Calculated properties

With PBEsol, we obtain for GaAlNP (P3m1, #156) a Voigt–Reuss–Hill shear modulus of 49.17 GPa, a Young's modulus (Voigt–Reuss–Hill average) of 128.4 GPa, an elastic tensor component C11 of 161.1 GPa, an elastic tensor component C12 of 83.91 GPa, an elastic tensor component C13 of 64.01 GPa and an elastic tensor component C33 of 253.4 GPa.
Calculations on Au2Se3 (Fdd2, #43) with SevenNet-0 (machine-learned potential) (remark: doubtful: it relaxed to a cell whose proportions differ from the given one's by over 8%; without LO-TO splitting) yield a highest Γ-point phonon frequency of 183 cm⁻¹.
With PBEsol, we obtain for Co2Ni2Cu (R-3m, #166) ((0001) biaxial strain, ε = +1.5%) a net spin moment of 0.90 μ_B/atom.
With PBE, we obtain for YCoAl9 (P6_3/mmc, #194) a length of lattice vector a of 7.476 Å and a lattice parameter c of 7.940 Å.
With PBEsol+D3(BJ), we obtain for PbHgSeTe (Pmm2, #25) (remark: without LO-TO splitting) a highest Γ-point phonon frequency of 163 cm⁻¹.
Calculations on MgZnO2 (Cm, #8) with rigid-ion Morse (force field) yield an atomic volume of 11.9 Å3/atom.
Calculations on Na4AuCuP2 (C2/m) (-1.5% biaxial strain in the (100) plane) with PBE yield an effective mass of electrons of 0.22 m₀.
As measured, unstrained Ga0.5In0.5Sb (alloy, F-43m) has a band gap of 0.43 eV. Calculations on CuPt-ordered InGaSb2 (R3m) (-1.2% biaxial strain in the (0001) plane) with HSE06 yield a calculated Eg of 0.00 eV.
Calculations on LaLuO3 (P3m1, #156) with SevenNet-l3i5 (machine-learned potential) (remark: without LO-TO splitting) yield a highest Γ-point phonon frequency of 508 cm⁻¹.
Calculations on WSnSe4 (P3m1) with rev-vdW-DF2 yield a length of lattice vector a of 3.629 Å, a lattice parameter c of 12.42 Å, a D_calc of 7.249 g/cc and a mean NN distance of 2.641 Å.
Calculations on Zn4SSe2Te (Pmm2) with PBEsol yield a bulk modulus K of 64 GPa.
In the lab, RbTcO4 (I41/a) shows a volume of 18.70 Å³/atom (diffraction). Calculations on scheelite-type RbTcO4 (I41/a) with SevenNet-0 (machine-learned potential) yield an atomic volume of 20.0 Å3/atom.
With HSE06@PBE, we obtain for K2TaSbO6 (P4/mmm, #123) a calculated Eg of 2.29 eV.
In experiments on unstrained SiO2 (amorphous), the band gap is 8.9 eV (approximate). With optB88-vdW, we obtain for SiO2 (C2, #5) (-1% uniaxial strain parallel to [010]) a calculated Eg of 6.34 eV.
With LDA, we obtain for K2SeO (P63mc) (-1.6% uniaxial strain along [0001]) a length of lattice vector a of 4.654 Å, a lattice parameter c of 9.611 Å, a D_calc of 3.189 g/cc, a mean NN distance of 2.350 Å, a shortest K–neighbor distance in the first coordination shell of 2.733 Å and a distance from K to its farthest first-shell neighbor of 3.440 Å.
With HSE06, we obtain for a sheet of WMoO6 (+1.5% biaxial strain in its plane) (remark: doubtful) a valence band maximum below the vacuum level of 8.89 eV.
Calculations on Zn3Sb2 (Pn-3m, #224) with PET-MAD-S 1.6 (machine-learned potential) yield an atomic volume of 24.8 Å3/atom.
Measurements on unstrained AlAs (F-43m) find an electron mass of 0.71 m_e (low temperature). Calculations on wurtzite AlAs (constrained to the GaAs lattice) with r2SCAN yield an effective mass of electrons of 0.31 m₀.
With PBEsol, we obtain for Ag6InSn (P4/mmm, #123) (+1% uniaxial strain parallel to [001]) a mean density of states in a window of roughly ±0.2 eV centred on EF of 0.307 states/eV per atom, a ΔE vs. the undeformed cell of 0.234 meV per atom and a uniaxial stress (tension positive) of 0.358 GPa.
With PBEsol, we obtain for CdBe4SSe4 (Imm2, #44) an enthalpy of formation of -0.70 eV/atom.
Calculations on Hf2GeSiO8 (I-4) (+2.4% biaxial strain in the (110) plane) with PBEsol yield an atomic volume of 10.2 Å3/atom.
Calculations on Hg2STe (P3m1, #156) (-2% uniaxial strain parallel to [0001]) with PBEsol yield a mean transverse strain ε_trans of 0.664 %.
With r2SCAN, we obtain for MgCdS2 (R3m, #160) an atomic volume of 24.0 Å3/atom.
With PBE, we obtain for CsScMo2O8 (P-3m1, #164) (-0.5% uniaxial strain parallel to [1-100]) (remark: doubtful) a harmonic average of the effective mass of holes over crystal directions of 3.345 m₀.